DFT results

* HgMoO₄ (space group I4₁/a): HSE06 calculated direct gap E_g,dir 3.041 eV, direction-averaged hole mass m_h (harmonic mean) 2.223 m_0
* N (space group C222₁), under 1 GPa pressure: HSE06+D3 calculated direct gap E_g,dir 9.531 eV, median of the optical transition energies 13.86 eV [expt.: N2 (Pa-3): optical gap = 8.5 eV (film, 6 K, VUV absorption)]
* ordered Sn₀.₅Ge₀.₅O₂ (space group Cmmm), (100) biaxial strain, ε = -1.2%: HSE06 calculated direct gap E_g,dir 3.149 eV
* AgGaP₂Se₆ (space group P3̄1c), (0001) biaxial strain, ε = -0.5%: HSE06+D3 calculated direct gap E_g,dir 1.575 eV [expt.: unstrained AgGaP2Se6 (α, orthorhombic, Pbca): band gap = 2.6 eV]
* LaLuGeN₂O₂ (space group P3m1): WC calculated direct gap E_g,dir 1.358 eV
* C₈H₄N₂S₂ (space group P2₁/c), under 1.5 GPa pressure: M08-SO calculated direct gap E_g,dir 6.184 eV
* Ag₄Ge₂S₄TeSe (space group Cm), (001) biaxial strain, ε = +1%: GW (G0W0@r2SCAN) calculated direct gap E_g,dir 1.296 eV
* KCs3I4 (space group Cmmm), on the lattice of KTl3I4: HSE06 calculated direct gap E_g,dir 5.086 eV
* CSe₂ (space group C2/c): HSE06+D3(BJ) calculated direct gap E_g,dir 2.543 eV, G_VRH 3.96 GPa, VRH Young's modulus 10.03 GPa, Poisson's ratio (Voigt–Reuss–Hill average) 0.268
* Au₅FCl₄ (space group I4/mmm): HSE06@PBE calculated direct gap E_g,dir 2.306 eV
* orthorhombic HgO, (010) biaxial strain, ε = -0.8%: HSE06+D3 calculated direct gap E_g,dir 3.061 eV, direction-averaged hole mass m_h (harmonic mean) 1.258 m_0, E_strained − E_unstrained 0.712 meV/atom, mean in-plane stress (negative in compression) -0.672 GPa
* X2-Y₂SiO₅ (space group C2/c), (001) biaxial strain, ε = +1%: r²SCAN calculated direct gap E_g,dir 5.373 eV [expt.: unstrained Y2SiO5 (C2/c): optical gap = 6.69 eV (8 K)]
* ordered Mg₀.₅Cd₀.₅Cl (space group P6₃/mmc): HSE06 calculated direct gap E_g,dir 1.052 eV
* rutile-type ZrO₂: GW (G0W0@PBEsol) calculated direct gap E_g,dir 5.293 eV [expt.: ZrO2 (monoclinic, P21/c): smallest direct gap = 5.3 eV (electron energy loss spectroscopy)]
* In3AlO6 (space group Cmc21), on the lattice of Lu3AlO6: HSE06 calculated direct gap E_g,dir 1.645 eV
* Sc3GaAl3N7 (space group R3m), +2% uniaxial strain along [1-100]: rSCAN calculated direct gap E_g,dir 2.260 eV